Calculated properties

r²SCAN predicts that Ti3CoS6 (R3) (R3 order with 45% unlike pairs) has a V/N of 17 Å3/atom.
LAK predicts that orthorhombic aluminum tetraoxycarbide (Al4CO4) (Cmc21) (+1% biaxial strain in the (001) plane) has a V/N of 13 Å3/atom. Measurements on unstrained Al4CO4 (Cmc21) find a volume of 12.46 Å³/atom (diffraction).
HSE predicts that trigonal SnAu2InBi (P3m1) has a V/N of 28 Å3/atom.
GGA-PBEsol gives hexagonal LaNiSb (P63/mmc) (+2.4% biaxial strain in the (10-10) plane) a V/N of 23 Å3/atom.
r²SCAN predicts that tetragonal ordered Sn0.8Ge0.2Te (I4/mmm) (+1.5% uniaxial strain along [001]) has a V/N of 32 Å3/atom.
r²SCAN gives monoclinic YNaSn2S4 (P2/m) a V/N of 24 Å3/atom.
SG4 predicts that orthorhombic bismuth antimonate (BiSbO4) (Cmmm) has a V/N of 14 Å3/atom. Measurements on BiSbO4 (C2/c) find a volume of 12.86 Å³/atom (293 K, diffraction).
GGA-PBEsol predicts that Cu2HfTe3 (C2/m) has a V/N of 24 Å3/atom. When it is measured, the volume is 24.42 Å³/atom (diffraction).
MACE-MPA-0 (machine-learned potential) gives Y6CdIn5 (Cmmm) a V/N of 27 Å3/atom.
PBEsol+D3(BJ) gives trigonal Hg2ZnTe3 (P-3m1) a V/N of 25 Å3/atom.
PET-OMat-S (machine-learned potential) predicts that tetragonal URuGa5 (P4/mmm) (+1.6% uniaxial strain along [001]) has a V/N of 18 Å3/atom.
rev-vdW-DF2 gives hexagonal ordered W0.75Mo0.25Se2 (P-6m2) a V/N of 21 Å3/atom.